Q: What does PBEsol give for Pr2O2Se in P-3m1?
A: The formation energy per atom is -3.1 eV atom⁻¹.

Task: estimate the r2SCAN result for MgTiF6 in P-31c.
Answer: cell volume per atom 12 Å³ per atom

Task: estimate the rev-vdW-DF2 result for VSn₃S₂Se₆ in P3m1.
Answer: electronic DOS in a window of about ±0.4 eV centered on the Fermi energy 0.343 states/eV per atom, spin polarization ratio near the Fermi energy 62.03 % and largest local magnetic moment (spin contribution) 1.424 μ_B

Q: What does PBEsol give for PtCu₃ in Pmm2 (-3% [010] uniaxial strain, lateral dimensions fixed)?
A: The R(589 nm) is 63.12 %, the index of refraction at 589 nm is 2.440, the optical extinction coefficient at a wavelength of 589 nm is 3.825 and the optical extinction coefficient at a wavelength of 193 nm is 1.701.

Task: estimate the PET-OMat-S (machine-learned potential) result for Sc₅Co in C2/m ((001) biaxial strain, ε∥ = +1%, ε⊥ = 0).
Answer: E(ε) − E(0) 1.933 meV per atom and ⟨σ∥⟩ (tension positive) 1.405 GPa

Q: What does PBEsol give for FeIr₂Rh in I-4m2?
A: The calculated Eg is 0.0 eV.

When Ta2O5 (phase not stated) is measured, the band gap is 4.0 eV (n-type).
Task: estimate the HSE06 result for B-Ta₂O₅ in C2/c (uniaxial strain ε = -4.5% along [100]).
Answer: calculated Eg 4.9 eV

Task: estimate the PBEsol result for Ru₃Rh₂Co₇ in P3m1.
Answer: cell volume per atom 12 Å³ per atom

Task: estimate the PET-OMat-S (machine-learned potential) result for Zr3TaNb8 in R3m (+0.5% biaxial strain in the (10-10) plane).
Answer: cell volume per atom 20 Å³ per atom

Q: What does HSE12s+SOC give for La₂Ru₂PbSi in P4mm?
A: The calculated Eg is 0.0 eV.

Q: What does mBEEF give for SnPb₃STe₃ in P3m1 (remark: doubtful: this method may have relaxed the cell to another structure than the given one)?
A: The electron effective mass m* is 0.94 m₀.

Task: estimate the PBEsol result for Na₂GeN₂ in C2/m.
Answer: lowest zone-centre optic mode frequency (negative when imaginary) 96.35 cm⁻¹

Q: What does PET-OMat-S (machine-learned potential) give for LaNiBi in P63/mmc?
A: The cell volume per atom is 25 Å³ per atom.

Q: What does DD-r2SCANH give for SiGeS₄ in P-3m1?
A: The calculated Eg is 1.5 eV.

Q: What does GW (G0W0 from PBEsol) give for pyrite-type GeN2 in Pa-3 (-0.5% biaxial strain in the (001) plane)?
A: The calculated Eg^dir is 4.290 eV.

Q: What does MS-PBEl give for MgHf₃C in Pm-3m?
A: The R(589 nm) is 44.15 %, the index of refraction at 589 nm is 3.445, the optical extinction coefficient at a wavelength of 589 nm is 2.217, the index of refraction at 193 nm is 2.323 and the optical extinction coefficient at a wavelength of 193 nm is 1.835.

Task: estimate the PBEsol result for PuSi₃ in P4/mmm.
Answer: B0 116 GPa

Task: estimate the rSCAN result for Y6C2N in C2/m.
Answer: electronic DOS in a window of about ±0.2 eV centered on the Fermi energy 0.696 states/eV per atom

Q: What does r2SCAN give for CoPd₃ in I4/mmm?
A: The calculated Eg is 0.0 eV.

Task: estimate the HSE06+D3(BJ) result for 2H-TaTe2 in P63/mmc.
Answer: electronic DOS in a window of about ±0.2 eV centered on the Fermi energy 0.731 states/eV per atom

Task: estimate the vdW-DF3-opt1 result for Sc₂Rh₄ZnAl in P4/mmm.
Answer: calculated Eg 0.0 eV

Task: estimate the PBEsol result for Zr₄N₂O₅ in I4cm ((110) in-plane biaxial strain of -1%).
Answer: static k value 26

Task: estimate the PET-OMat-S (machine-learned potential) result for Ta₅W₂ in C2/m.
Answer: cell volume per atom 18 Å³ per atom

Q: What does HSE06 give for Ba₃Ga₂O₆ in I4/mmm?
A: The calculated Eg is 2.4 eV.

Task: estimate the OFR2 result for CdSn₃O₄ in I4mm (remark: doubtful: it includes the strain energy of another functional's geometry).
Answer: formation energy per atom -1.2 eV atom⁻¹

Q: What does r2SCAN+rVV10 give for Ni4Cd3Al in I4/mmm?
A: The formation energy per atom is -0.1 eV atom⁻¹.

Q: What does PBEsol give for PbFCl-type CaFCl ((001) in-plane biaxial strain of +1.2%) (remark: without LO-TO splitting)?
A: The highest-frequency Γ mode without LO–TO splitting is 333 cm⁻¹.

Q: What does r2SCAN give for MgCdHg₂Se₄ in P3m1 ((0001) in-plane biaxial strain of -3%) (remark: doubtful: the gap is so narrow that the bands may be crossed or inverted)?
A: The calculated Eg is 0.0 eV.

Task: estimate the r2SCAN+D3(BJ) result for AgLaO₂ in R-3m.
Answer: calculated Eg 3.3 eV

Experiment gives LaC2 (tetragonal CaC2-type, I4/mmm) a bulk modulus of 76.3 GPa (300 K, synchrotron powder XRD in diamond anvil cell).
Q: What does PET-OMat-S (machine-learned potential) give for LaC₂ in C2/m?
A: The B0 is 72 GPa.

As measured, WSe2 (P63/mmc) has a smallest direct gap of 1.69 eV (0 K, reflectance of the A exciton).
Task: estimate the r2SCAN result for WSe₂ in P-6m2.
Answer: calculated Eg^dir 1.776 eV

Q: What does r2SCAN give for Ta₆Zr₆PdPt₃ in R3?
A: The electronic DOS in a window of about ±0.4 eV centered on the Fermi energy is 0.653 states/eV per atom.